Simulation summary

LaAu in Cmcm, orthorhombic, under 0.5 GPa
functional: SevenNet-l3i5 (machine-learned potential)
volume: 27.9 Å³ per atom

Ga4TeSeS2 in P3m1, trigonal, under biaxial strain of +1.5% in the (0001) plane
functional: rVV10
volume: 25.9 Å³ per atom

ScSi3 in Pm-3m
functional: DFT (PBE)
remark: doubtful
density of states within about 0.2 eV of the Fermi level: 0.449 states/eV per atom
mean Fermi velocity: 6.982 10⁵ m/s

V3B4 in Immm, orthorhombic, under biaxial strain of +2% in the (010) plane
functional: r2SCAN meta-GGA
density of states within about 0.2 eV of the Fermi level: 0.389 states/eV per atom
energy relative to the unstrained cell: 13.89 meV/atom
mean in-plane stress, positive in tension: 12.87 GPa

AlBN2 in Amm2, orthorhombic
functional: rev-vdW-DF2
remark: doubtful
hole mass (harmonic mean over directions): 1.058 m_e

SnPtS4, atomically thin sheet
functional: rSCAN
hole mass (harmonic mean over directions): 0.473 m_e

GeO2 in I41/amd
functional: PET-OMAD-S+D3(BJ) (machine-learned potential)
volume: 10.4 Å³ per atom
experiment: GeO2 (P42/mnm): volume 9.26 Å³/atom (diffraction)

InGaAl2P4 in P3m1, +1.5% biaxial strain in the (0001) plane
functional: DFT (PBEsol)
energy relative to the unstrained cell: 5.013 meV/atom
mean in-plane stress, positive in tension: 2.486 GPa